DFT results

DFT-LDA gives an ultrathin sheet of tantalum(IV) sulfide (TaS₂) (in-plane strain: +3%, biaxial) a lowest optical phonon at the zone centre (negative if imaginary) of 209.9 cm⁻¹.
GW (G0W0@PBE) gives ordered In₀.₅Al₀.₅As (P3m1) a theoretical band gap of 1.0 eV.
Measurements on BaCd2As2 (P-3m1) find a band gap of 0.73 eV (powder, photoluminescence). HSE06@PBE predicts that CaAl2Si2-type BaCd2As2 (P-3m1) has a theoretical band gap of 0.7 eV.
SevenNet-l3i5 (machine-learned potential) predicts that ordered PbZr₀.₅Ti₀.₅O₃ (P4/mmm) (initial structure: P4/mmm) has a volume of 14 Å³ per atom.
rigid-ion Morse (force field) gives ordered Mg₀.₆Zn₀.₄O (R3̄m) a bulk modulus of 177 GPa.
RPBE predicts that Ta7Co6 (R-3m) has a volume of 15 Å³ per atom.
DFT-LDA predicts that In₂GaSb₃ (I4̄m2) has a formation energy of -0.1 eV per atom.
GGA-PBE gives Nb₂ZrTi₂N₅ (Cm) (fixed Hf₂ZrTi₂N₅ cell) a density of states within about 0.2 eV of the Fermi level of 0.424 states/eV per atom.
MACE-MPA-0 (machine-learned potential) gives GaAlCO (P3m1) (remark: doubtful: it relaxed to a cell whose proportions differ from the given one's by over 8%) a formation energy of -0.9 eV per atom.
GGA-PBE gives Bi₂RuFeO₆ (Pmm2) (remark: doubtful) a formation energy of -1.0 eV per atom.
In experiments on GeSb4Te7 (amorphous), the optical gap is 0.5 eV (film, optical transmission). HSE03 predicts that hexagonal GST147 (remark: doubtful: the step to a band edge, which was taken from another method's bands, may not hold here) has a theoretical band gap of 0.3 eV.
As measured, Pd (Fm-3m) has a volume of 14.71 Å³/atom (diffraction). AM05 gives Pd (Fm-3m) a volume of 15 Å³ per atom.